## ordered Hf0.5Zr0.5N (space group Pmma)
r2SCAN results
atomic volume: 11.8 Å^3/atom

## Al4Ru2Ti5Sc (space group I4mm)
r2SCAN results
atomic volume: 15.8 Å^3/atom

## AlAu2Cd (space group P4/mmm)
HSE06 results
atomic volume: 17.7 Å^3/atom

## AlIn2N3 (space group I-4m2), -0.75% biaxial strain in the (001) plane
r2SCAN results
atomic volume: 13.6 Å^3/atom

## ScAsO4 (space group P2_1/c)
r2SCAN results
atomic volume: 10.4 Å^3/atom

## In2CuAgTe4 (space group I-42m)
rev-vdW-DF2 results
atomic volume: 33.2 Å^3/atom

## ZrB (space group Cmcm)
r2SCAN results
atomic volume: 13.6 Å^3/atom

## rutile-type IrO2, +2% uniaxial strain along [110]
mBEEF results
atomic volume: 10.7 Å^3/atom
measured: unstrained IrO2 (P42/mnm): volume 10.68 Å³/atom (diffraction)